{"formula": "FePS3 (iron phosphorus trisulfide)", "sg": "C2/m", "experimental value": "ordered moment 4.52 μB (monoclinic layered, single crystal, for Fe, 2 K, single-crystal neutron diffraction)", "xc": "vdW-DF2", "spin magnetic moment of Fe [μ_B]": 3.31}
{"formula": "AuCl3 (gold(III) chloride)", "sg": "P21/c", "xc": "DFT (r2SCAN)", "cohesive energy [eV per atom]": 2.21}
{"formula": "CsYCdSe3", "sg": "Cmcm", "experimental value": "a = 4.239, b = 15.819, c = 11.064 Å (153 K, diffraction, on the paper's own axes)", "xc": "hybrid DFT (HSE06)", "b-axis length [Å]": 16.239, "unit cell dimension c [Å]": 11.160}
{"formula": "Ta2AlC MAX phase", "sg": "P63/mmc", "experimental value": "shear modulus 121 GPa (polycrystal, experiment), Young's modulus 292 GPa (polycrystal, experiment), Poisson's ratio 0.2 (211 MAX phase)", "xc": "r²SCAN+rVV10", "isotropic shear modulus [GPa]": 131, "polycrystalline elastic modulus E [GPa]": 326, "Poisson's ratio of a randomly oriented polycrystal": 0.243, "elastic constant C11 [GPa]": 364, "elastic constant C12 [GPa]": 137, "elastic constant C13 [GPa]": 137}
{"formula": "HoMnO3", "sg": "P63cm", "xc": "DFT (LDA)", "isotropic shear modulus [GPa]": 79.9, "polycrystalline elastic modulus E [GPa]": 210, "Poisson's ratio of a randomly oriented polycrystal": 0.312, "elastic constant C11 [GPa]": 247, "elastic constant C12 [GPa]": 124, "elastic constant C13 [GPa]": 148}
{"formula": "phenacite-type lithium molybdate", "experimental value": "a = 14.338, c = 9.588 Å", "xc": "B3LYP", "a [Å]": 14.445, "unit cell dimension c [Å]": 9.622}
{"formula": "Rb3Nb2AsSe11", "sg": "Cc", "experimental value": "volume 29.12 Å³/atom (diffraction)", "xc": "revTPSS", "volume per atom [Å3/atom]": 30.4}
{"formula": "hcp rhenium", "sg": "P63/mmc", "experimental value": "Debye temperature 415 K (hcp)", "xc": "HSE06+D3", "Debye temperature (Θ_D) [K]": 428}
{"formula": "cubic MnV2O4", "xc": "PBE0", "theoretical E_gap [eV]": 3.28}
{"formula": "chalcopyrite silver aluminum sulfide", "xc": "hybrid DFT (HSE06)", "ΔE_f [eV per atom]": -0.91}
{"formula": "α-strontium phosphate", "sg": "R-3m", "xc": "HSE06+D3", "isotropic shear modulus [GPa]": 53.3, "polycrystalline elastic modulus E [GPa]": 136, "Poisson's ratio of a randomly oriented polycrystal": 0.276, "elastic constant C11 [GPa]": 167, "elastic constant C12 [GPa]": 66.6, "elastic constant C13 [GPa]": 58.0}
{"formula": "CsErZnTe3", "sg": "Cmcm", "xc": "LAK", "ΔE_f [eV per atom]": -1.22}